Calculated properties

MACE-MPA-0 (machine-learned potential) predicts that zirconium(IV) silicate [I-4m2] has a mean atomic volume of 11.8 A^3/atom. Experimentally, ZrSiO4 (I41/amd) has a volume of 10.94 Å³/atom (diffraction).
GFN1-xTB (tight binding) predicts that ordered Si0.125Ge0.875 [P-43m] (remark: without LO-TO splitting) has an ω_max(Γ) of 305 cm^-1.
HSE06@PBE predicts that RuIn3 [P42/mnm] has a calculated minimum direct band gap of 1.089 eV.
MACE-MPA-0 (machine-learned potential) gives dimagnesium silicate [Fd-3m] (remark: without LO-TO splitting) an ω_max(Γ) of 770 cm^-1. Measurements on it find a highest zone-centre phonon of 834 cm⁻¹ (Raman).
PBE+D3(BJ) gives Ga8Te3Se3S2 [Cm] (+4.5% uniaxial strain along [010]) a mean atomic volume of 26.6 A^3/atom.
PBEsol predicts that a sheet of CuInP2Se6 (+2% uniaxial strain along a shortest lattice vector) has an avg. NN distance r_NN of 2.300 Å, a thickness between the outermost atoms of 3.371 Å, a min. Se–1NN distance of 2.206 Å, a longest center-to-vertex distance in the Se coordination polyhedron of 2.213 Å and a lateral strain ε_lat (in-plane) of -0.708 %.
PBEsol gives cubic perovskite MoPbO3 (P = 4 GPa) a mean atomic volume of 12.3 A^3/atom.
PW91 predicts that ordered Hf0.5Ti0.5Se2 [P-4m2] (remark: doubtful: so small a gap may close between the k-points) has a calculated band gap of 0.03 eV.